Simulation summary

Compound  Space group  System  Functional  Remark  Result  lab value
Hf$_{2}$ZrTe$_{4}$SSe  Cm, no. 8  -  HSEsol  -  computed bandgap energy 0.00 eV  -
ZrTa$_{2}$Hf$_{3}$  P4/mmm, no. 123  -  MS1  -  heat of formation 0.16 eV/atom  -
Tl2SeBr6  I4/m  -  LDA  doubtful  directional harmonic mean hole mass ⟨1/m$_{h}$*⟩⁻¹ 0.968 m_0  -
cubic ZrC  -  -  HSE06  -  mean atomic volume 12.9 A^3/atom  volume = 12.98 Å³/atom (298 K, diffraction)
ScAlSe2O6F2  No. 6  -  PBEsol  -  static ε$_{r}$ 13.7  -
HfNiTi$_{2}$Si$_{4}$  Pm, no. 6  -  PET-OMat-S (machine-learned potential)  -  G$_{H}$ 47.27 GPa; Hill-averaged Young's modulus 124.7 GPa; ν$_{VRH}$ 0.319; polycrystalline longitudinal sound velocity 5.438 km/s; polycrystalline transverse sound velocity 2.805 km/s; Debye temperature Θ$_{D}$ from the average sound velocity 376.0 K  -
NaAg$_{3}$Cl$_{3}$Br  P4/mmm, no. 123  -  PBEsol  -  directional harmonic mean hole mass ⟨1/m$_{h}$*⟩⁻¹ 0.528 m_0; G$_{H}$ 10.94 GPa; Hill-averaged Young's modulus 30.44 GPa; Γ-point frequency of the computational cell's topmost phonon branch 213.0 1/cm; mixing energy relative to Na$_{4}$Cl$_{3}$Br and Ag$_{4}$Cl$_{3}$Br in the Pm-3m structure 3.506 meV per atom; ν$_{VRH}$ 0.391  -
TiNiCuAl  P6$_{3}$mc, no. 186  -  r2SCAN+rVV10  -  mean atomic volume 13.3 A^3/atom  -
CuAu$_{2}$BiSe$_{4}$  I-42m, no. 121  -  r²SCAN  -  volumetric mass density 7.803 g/cm^3; ⟨d$_{NN}$⟩ 2.481 Å; a-axis lattice constant 5.964 Å; cell parameter along the c axis 11.75 Å; avg. distance from Cu to its 4 NNs 2.383 Å; avg. distance from Au to its 4 NNs 2.570 Å  -
Zn$_{2}$STe  P-4m2, no. 115  -  PET-OMAD-S+D3(BJ) (machine-learned potential)  -  mean atomic volume 22.6 A^3/atom  -
ZnPbSn2Te4  P2/m  -  r²SCAN  without LO-TO splitting  top zone-centre optical mode 123 1/cm  -
Sn4Ge7Si  P3m1  -2% biaxial strain in the (0001) plane  MACE-MPA-0 (machine-learned potential)  -  elastic strain energy 7.501 meV per atom; direction-averaged in-plane stress σ$_{ip}$ (positive for tension) -2.278 GPa  -
HgTe  F-43m  +1% biaxial strain in the (110) plane  r2SCAN+D3(BJ)+SOC  -  elastic strain energy 1.421 meV per atom; direction-averaged in-plane stress σ$_{ip}$ (positive for tension) 0.669 GPa  -
hexagonal Ga$_{2}$S$_{3}$  P6$_{1}$, no. 169  +2% biaxial strain in the (0001) plane  MACE-MPA-0 (machine-learned potential)  -  mean atomic volume 23.7 A^3/atom  unstrained Ga2S3 (Cc): volume = 21.34 Å³/atom (294 K, diffraction)
Nb4WCN4  P-6m2  -  HSE06  -  mean atomic volume 10.6 A^3/atom  -
Sc$_{2}$HfP$_{2}$  Immm, no. 71  -  MACE-MPA-0 (machine-learned potential)  -  K$_{0}$ 80 GPa  -
3R-AgInO$_{2}$  -  +2.4% uniaxial strain along [1-100]  PBEsol  -  computed minimum direct energy gap 0.983 eV  unstrained AgInO2 (3-layer polytype, R-3m): smallest direct gap = 3.0 eV (powder, diffuse reflectance)
RaAu$_{2}$Cl$_{6}$  Immm, no. 71  -  r²SCAN  -  Debye temperature Θ$_{D}$ from the average sound velocity 126.1 K  -
MgCd$_{2}$Zn$_{5}$S$_{8}$  P3m1, no. 156  -  PBEsol  -  mean atomic volume 20.9 A^3/atom  -
HgGa$_{4}$P$_{4}$Se  R3m, no. 160  -  PET-MAD-S 1.6 (machine-learned potential)  -  lowest Γ-point phonon frequency excluding acoustic modes (imaginary reported as negative) 24.43 1/cm  -
Y$_{2}$VIr$_{3}$  R-3m, no. 166  -  PET-OMat-S (machine-learned potential)  -  mean atomic volume 18.0 A^3/atom  -
Cr$_{2}$TiNbHf$_{2}$N$_{6}$  C2, no. 5  -  r²SCAN  -  mean atomic volume 10.4 A^3/atom  -
Ge$_{3}$Ga$_{3}$Sb$_{3}$SeS$_{2}$  P31m, no. 157  +2% uniaxial strain along [11-20], other dimensions held  r2SCAN+D3(BJ)  -  elastic strain energy 3.082 meV per atom; stress along the uniaxial loading direction (positive for tension) 1.843 GPa  -
Zr3TiS8  P1  -  r²SCAN  -  Γ-point frequency of the computational cell's topmost phonon branch 398.6 1/cm; mixing energy relative to TiS$_{2}$ and ZrS$_{2}$ in the P21/c structure 13.20 meV per atom  -
LaPtN  P4$_{2}$/mmc, no. 131  -  PBEsol  -  lowest Γ-point phonon frequency excluding acoustic modes (imaginary reported as negative) -243.9 1/cm  -
α-PbO2-type GeO2  Pbcn  +3.6% shear strain between [001] and [010]  HSE06  -  lowest Γ-point phonon frequency excluding acoustic modes (imaginary reported as negative) 189.8 1/cm  -
RbZnLuBr$_{6}$  P312, no. 149  -  r²SCAN  -  static ε$_{r}$ 7.6  -
Ba$_{2}$CrNbO$_{6}$  Fm-3m, no. 225  -  HSE06  not the ground state  average electron effective mass 0.60 m_0  -
Fe$_{6}$BSi$_{2}$  P-62m, no. 189  -  PBEsol+DMFT  -  computed bandgap energy 0.00 eV  -
HfTa$_{2}$Zr$_{3}$N$_{6}$  P-6m2, no. 187  -  PBEsol  -  mean atomic volume 11.2 A^3/atom  -
Ca3Ta2O8  R-3m  -  DD-RSH-CAM+SOC  -  computed bandgap energy 7.37 eV  -
O1-NiO2  P-3m1  -  rVV10  doubtful: it relaxed to a cell whose proportions differ from the given one's by over 8%  computed bandgap energy 0.71 eV  -